At the PBE+D3(BJ) level, CaCl2O2Ti [Pmm2] (remark: without LO-TO splitting) shows a highest zone-center phonon frequency of 563 cm⁻¹.
According to DFT-PBEsol, AlGaInN3 [P3m1] (remark: without LO-TO splitting) has a highest zone-center phonon frequency of 757 cm⁻¹.
At the CHGNet 0.3.0 (machine-learned potential) level, Li2O6TeTi [Pmm2] (remark: without LO-TO splitting) shows a highest zone-center phonon frequency of 756 cm⁻¹.
According to Stillinger-Weber (force field), Cd4S5TeZn2 [P3m1] (under an applied pressure of 2 GPa) (remark: without LO-TO splitting) has a highest zone-center phonon frequency of 455 cm⁻¹.
At the DFT-PBE level, Hg2SSe [P3m1] (remark: without LO-TO splitting) shows a highest zone-center phonon frequency of 225 cm⁻¹.
According to DFT-PBEsol, D019 GaTi3 (remark: without LO-TO splitting) has a highest zone-center phonon frequency of 287 cm⁻¹.
At the SevenNet-0 (machine-learned potential) level, BaNbO6SnZr [P4mm] (remark: without LO-TO splitting) shows a highest zone-center phonon frequency of 604 cm⁻¹.
According to MACE-MPA-0 (machine-learned potential), CuLi2Sb [Fm-3m] (remark: without LO-TO splitting) has a highest zone-center phonon frequency of 316 cm⁻¹.
According to PET-MAD-S 1.6 (machine-learned potential), C-type lutetium(III) oxide (remark: without LO-TO splitting) has a highest zone-center phonon frequency of 594 cm⁻¹. When it is measured, the highest zone-centre phonon is 612 cm⁻¹ (Raman).
At the MACE-MPA-0+D3(BJ) (machine-learned potential) level, hexagonal-diamond germanium [P63/mmc] (biaxially strained by -0.8% in the (10-10) plane) (remark: without LO-TO splitting) shows a highest zone-center phonon frequency of 291 cm⁻¹. Experimentally, unstrained Ge (4-layer polytype, P63/mmc) has a highest zone-centre phonon of 299 cm⁻¹ (powder, Raman).
According to SevenNet-l3i5 (machine-learned potential), GeO4Si [Cmmm] (biaxially strained by -0.8% in the (001) plane) (remark: without LO-TO splitting) has a highest zone-center phonon frequency of 868 cm⁻¹.
At the MACE-MPA-0 (machine-learned potential) level, InLaO6Sc2 [R3] (remark: without LO-TO splitting) shows a highest zone-center phonon frequency of 586 cm⁻¹.
According to SevenNet-0 (machine-learned potential), AsCe2O2 [I4/mmm] (remark: without LO-TO splitting) has a highest zone-center phonon frequency of 418 cm⁻¹.
According to PET-OMat-S (machine-learned potential), SbAgSn2Bi2 [P-6m2] (remark: without LO-TO splitting) has a highest zone-center phonon frequency of 107 cm⁻¹.
According to PET-OMAD-S (machine-learned potential), Na4AgInH8 [Cmmm] (remark: without LO-TO splitting) has a highest zone-center phonon frequency of 1716 cm⁻¹.
According to PET-OMat-S (machine-learned potential), hexagonal diamond Si [P63/mmc] (remark: without LO-TO splitting) has a highest zone-center phonon frequency of 507 cm⁻¹. In the lab, Si (P63/mmc) shows a highest zone-centre phonon of 516 cm⁻¹ (4-layer polytype, powder, Raman at room temperature).
According to DFT-PBEsol, α-lead difluoride (biaxially strained by -0.5% in the (010) plane) (remark: without LO-TO splitting) has a highest zone-center phonon frequency of 350 cm⁻¹. In the lab, unstrained PbF2 (Fm-3m) shows a highest zone-centre phonon of 257 cm⁻¹ (300 K, Raman scattering).
At the r²SCAN+rVV10 level, Li2N2Sn [P-3m1] ([0001], [1-100] shear strain component = +1.12%) (remark: without LO-TO splitting) shows a highest zone-center phonon frequency of 597 cm⁻¹.
According to non-SCC DFTB (tight binding), high tridymite (silicon dioxide) (-0.8% uniaxial strain parallel to [0001]) (remark: without LO-TO splitting) has a highest zone-center phonon frequency of 1284 cm⁻¹. Measurements on unstrained SiO2 (P42/mnm) find a highest zone-centre phonon of 966.2 cm⁻¹ (Raman).
According to PBEsol+D3, Cl3K6N [Fm-3m] (remark: without LO-TO splitting) has a highest zone-center phonon frequency of 349 cm⁻¹.
At the GFN1-xTB (tight binding) level, InGa2As3 [Imm2] (+1% biaxial strain in the (010) plane) (remark: without LO-TO splitting) shows a highest zone-center phonon frequency of 249 cm⁻¹.
At the SevenNet-l3i5 (machine-learned potential) level, wurtzite CuCl [P63mc] (-1% biaxial strain in the (0001) plane) (remark: without LO-TO splitting) shows a highest zone-center phonon frequency of 238 cm⁻¹. As measured, unstrained CuCl (F-43m) has a highest zone-centre phonon of 173 cm⁻¹ (single crystal, 80 K, Raman).
According to DFT-PBE, GeSi7 [P-43m] (biaxially strained by -1.5% in the (001) plane) (remark: without LO-TO splitting) has a highest zone-center phonon frequency of 507 cm⁻¹.
According to r²SCAN+D3(BJ)-ATM, LuNaSSe [I41md] (+1.5% uniaxial strain parallel to [110]) (remark: without LO-TO splitting) has a highest zone-center phonon frequency of 271 cm⁻¹.
According to GFN1-xTB (tight binding), Al5P3As2 [I-4m2] (remark: without LO-TO splitting) has a highest zone-center phonon frequency of 420 cm⁻¹.
At the DFT-PBEsol level, C2PbSn [P3m1] (remark: without LO-TO splitting) shows a highest zone-center phonon frequency of 625 cm⁻¹.
According to DFT-PBE, GaInLa2O6 [R-3] (remark: without LO-TO splitting) has a highest zone-center phonon frequency of 624 cm⁻¹.
According to DFT-PBE, CsKI2 [P-3m1] (remark: without LO-TO splitting) has a highest zone-center phonon frequency of 105 cm⁻¹.
According to MACE-MPA-0+D3(BJ) (machine-learned potential), BaCaO6Sn2 [I-42m] (remark: without LO-TO splitting) has a highest zone-center phonon frequency of 719 cm⁻¹.
According to MACE-MPA-0+D3(BJ) (machine-learned potential), wurtzite indium(III) antimonide (biaxially strained by -0.8% in the (0001) plane) (remark: without LO-TO splitting) has a highest zone-center phonon frequency of 184 cm⁻¹. Experiment gives unstrained InSb (F-43m) a highest zone-centre phonon of 184.8 cm⁻¹.
According to SevenNet-l3i5 (machine-learned potential), Ni2PdSn [Fm-3m] (remark: without LO-TO splitting) has a highest zone-center phonon frequency of 200 cm⁻¹.
According to DFT-PBEsol, InGaN2 [R-3m] (remark: without LO-TO splitting) has a highest zone-center phonon frequency of 562 cm⁻¹.